DFT results

crystal	space group	system	functional	remark	result	measured
W3MoS7Te	-	sheet, +2.4% biaxial strain in its plane	GFN1-xTB (tight binding)	-	electron effective mass 0.46 electron masses	-
AgSbS2	R3m	-	PBEsol	doubtful	mean electronic relative permittivity 14.49; long-wavelength refractive index (mean over directions) 3.807	-
Ta3WSi4C8	I-4m2	-	PET-OMAD-S (machine-learned potential)	-	formation energy 0.21 eV per atom	-
NbTaSe5	Pm, no. 6	-	PBEsol	-	formation energy -0.37 eV per atom	-
MnFe2Pt4Ni5	Pmmm	-	PBE	-	density of states within about 0.4 eV of the Fermi level 0.826 states/eV per atom; spin polarisation near the Fermi level -32.77 %; largest spin moment on one atom 3.552 μB	-
Hg2Cd3S2Te3	Cm, no. 8	-	r2SCAN	doubtful: it includes the strain energy of another functional's geometry	formation energy -0.43 eV per atom	-
Pd2W3Si4	C2/m, no. 12	-	PBE	-	density of states within about 0.2 eV of the Fermi level 0.583 states/eV per atom	-
CoAgRu2	P6/mmm	-	MACE-MPA-0 (machine-learned potential)	-	lowest optical phonon at the zone centre (negative if imaginary) -150.8 cm⁻¹	-
Li3Al	I4/mmm	-	PBEsol	-	calculated band gap 0.00 eV	-
ZrHfN	Cmmm, no. 65	-	LDA	-	density of states within about 0.2 eV of the Fermi level 0.470 states/eV per atom	-
cubic chromium nitride	-	-	PET-OMat-S (machine-learned potential)	not the ground state	volume 8.8 Å³ per atom	volume = 8.92 Å³/atom (diffraction)
GeSSe	Pc, no. 7	-	SevenNet-0 (machine-learned potential)	doubtful: it relaxed to a cell whose proportions differ from the given one's by over 8%	formation energy -0.30 eV per atom	-
AlInScN3	Cm, no. 8	-2.4% biaxial strain in the (001) plane	r²SCAN+rVV10	-	calculated band gap 2.04 eV	-
HgAuGe8	C222, no. 21	-	AM05	-	formation energy 0.12 eV per atom	-
zinc-blende GaAs	F-43m	+0.75% biaxial strain in the (001) plane	PBE	-	volume 23.9 Å³ per atom	unstrained GaAs (F-43m): volume = 22.59 Å³/atom (diffraction)
zinc-blende CdSe	F-43m	-	LAK	-	calculated smallest direct gap 1.224 eV	band gap = 1.7 eV (sphalerite, 300 K, direct)